Simulation summary

When unstrained SnCo2Ti (Fm-3m) is measured, the saturation moment per atom is 0.49 μB.
Q: What does PBEsol give for full-Heusler SnCo2Ti (+2% uniaxial strain along [110], other dimensions held)?
A: The net magnetization is 0.5 μ_B/atom.

When Co (Fm-3m) is measured, the saturation moment per atom is 1.7 μB (fcc, bulk phase value).
Task: estimate the RPBE result for beta-cobalt metal.
Answer: net magnetization 1.7 μ_B/atom

Q: What does r2SCAN give for Ba3LaFeO6 (R-3c)?
A: The net magnetization is 0.5 μ_B/atom.

Q: What does r2SCAN+rVV10 give for Mn5FeGe2 (Amm2)?
A: The net magnetization is 2.6 μ_B/atom.

Q: What does r2SCAN give for strontium zirconium ruthenium oxide (Sr2ZrRuO6) (I4/m) (+3.6% biaxial strain in the (001) plane)?
A: The net magnetization is 0.2 μ_B/atom.

Task: estimate the PBE result for iron thallium selenide (Fe3TlSe3) (P63/m) (spins ferromagnetic).
Answer: net magnetization 0.9 μ_B/atom

Q: What does r2SCAN give for copper iron manganese oxide (CuFeMnO4) (Cmcm)?
A: The net magnetization is 0.3 μ_B/atom.

Q: What does PBE give for FeIrP (Amm2) (-2% biaxial strain in the (001) plane)?
A: The net magnetization is 0.7 μ_B/atom.